First-principles data

[DFT (PBEsol)] GaBO2Te (Cc): effective mass of electrons = 0.23 mₑ
[DFT (PBEsol)] VAl3O6 (vanadium aluminum oxide) (R3), -1% (0001) biaxial strain: calculated energy band gap = 0.0 eV
[DFT (r2SCAN)] spinel GeFe2O4, spin polarisation off (remark: doubtful: it includes the strain energy of another functional's geometry): total energy with respect to the ferromagnetically initialised solution = 1344 meV per Fe atom
[MACE-MPA-0 (machine-learned potential)] Sr3Ti2ZrO9 (strontium titanium zirconium oxide) (P4/mmm): enthalpy of formation = -3.3 eV atom⁻¹
[DFT-LDA] ordered InP0.4As0.6 (Imm2), -0.75% (010) biaxial strain: strain energy per atom = 1.125 meV per atom, mean in-plane stress σ∥ (positive = tensile) = -0.915 GPa
[DFT (PBE)] ZrNiSi2 (zirconium nickel silicide) (Pmn21), uniaxial ε_[001] = +3%, ε⊥ = 0: mean nearest-neighbour distance = 2.468 Å, minimum first-shell coordination distance d_min of Ni = 2.362 Å, longest Ni bond length in the first coordination shell = 2.828 Å
[DFT (r2SCAN)] MoSeTe (R3m): calculated minimum direct band gap = 1.407 eV
[DFT-LDA] intermetallic CoCu3Al8 (C2), +1.5% (001) biaxial strain: average DOS within approximately ±0.4 eV of the Fermi level = 0.399 states/eV per atom
[MS2] MoS2, sheet: CBM depth below vacuum = 4.3 eV
[DFT (PBE)] HfZr2NbO8 (Pmm2), -1.5% uniaxial strain along [100]: strain energy per atom = 1.800 meV per atom, σ (uniaxial, tension positive) = -3.616 GPa
[GFN1-xTB (tight binding)] SnSi2 (tin silicide) (P3m1), -1.2% (0001) biaxial strain: volume = 25 A^3/atom
[DFT (PBEsol)] rock-salt RbBr (Fm-3m): effective mass of electrons = 0.36 mₑ
[DFT (PBE)] BaCd2Sb2 (P-3m1): calculated density = 6.023 g/cm^3, mean nearest-neighbour distance = 3.055 Å, a-axis length = 4.867 Å, unit-cell parameter c = 8.141 Å, mean distance d_avg of the 4 nearest atoms from the Sb site = 2.957 Å [experiment: a = 4.77, c = 8.08 Å (single crystal, single-crystal X-ray diffraction)]
[PBE+U] Na2Fe2C2O7 (P-31c): a-axis length = 5.009 Å, unit-cell parameter c = 16.18 Å
[vdW-DF] TaMoSe4 (tantalum molybdenum selenide) (P-3m1) (remark: doubtful: it includes the strain energy of another functional's geometry): enthalpy of formation = -0.6 eV atom⁻¹
[vdW-DF-C09] ordered Sn0.5Ge0.5O (I4mm): volume = 16 A^3/atom
[rev-vdW-DF2] ordered Sn0.25Ge0.75Se (Pm): enthalpy of formation = -0.3 eV atom⁻¹
[PET-OMAD-S (machine-learned potential)] rhombohedral LaGaO3 (R-3c), -1.5% biaxial strain in the (0001) plane (remark: without LO-TO splitting): highest phonon wavenumber at q = 0 (without LO–TO splitting) = 696 cm^-1
[DFT (PBE)] intermetallic SrFePt (Imma), -1.2% uniaxial deformation along [100]: calculated energy band gap = 0.0 eV
[DFT (PBEsol)] HfZrTi2S8 (hafnium zirconium titanium sulfide) (Pm), -1.2% (001) biaxial strain: volume = 18 A^3/atom
[DFT (PBE)] ordered Cd0.25Zn0.75O (P3m1): enthalpy of formation = -1.4 eV atom⁻¹
[PET-OMat-S (machine-learned potential)] HfPb4Ge5 (hafnium lead germanide) (I-4) (remark: without LO-TO splitting): highest phonon wavenumber at q = 0 (without LO–TO splitting) = 205 cm^-1
[EAM (force field)] MgAg2 (Fd-3m): wavenumber of the lowest-lying optical phonon at the Brillouin zone centre (negative if imaginary) = 25.33 cm^-1
[PET-OMAD-S (machine-learned potential)] Hf2ZrTiSi4 (hafnium zirconium titanium silicide) (Pm), -0.75% (100) biaxial strain: volume = 16 A^3/atom
[DFT (PBE)] β-brass (CuZn) (remark: without LO-TO splitting): highest phonon wavenumber at q = 0 (without LO–TO splitting) = 195 cm^-1
[DFT (PBEsol)] K2MnF4 (potassium manganese fluoride) (I4/mmm): magnetic moment per atom = 0.0 μB/atom
[DFT (PBE)] BaYCu2O5 (barium yttrium copper oxide) (P4/mmm), -0.75% (001) biaxial strain: volume = 13 A^3/atom
[DFT (r2SCAN)] La4Y2O9 (lanthanum yttrium oxide) (C2/m), -0.75% (001) biaxial strain: effective mass of electrons = 1.25 mₑ
[rev-vdW-DF2] SnGe3Se2Te2 (Pm), -1% (001) biaxial strain: strain energy per atom = 1.939 meV per atom, mean in-plane stress σ∥ (positive = tensile) = -1.072 GPa
[DFT (PBE)] Zn3TeO6 (R3): hole conductivity effective mass (directional harmonic mean) = 1.921 mₑ
[rev-vdW-DF2] Sc3B5N8 (Pmm2): calculated energy band gap = 0.3 eV
[HSE06@PBE] Zn2SnGeO6 (R3), +1.6% biaxial strain in (10-10), no Poisson relaxation: calculated energy band gap = 2.9 eV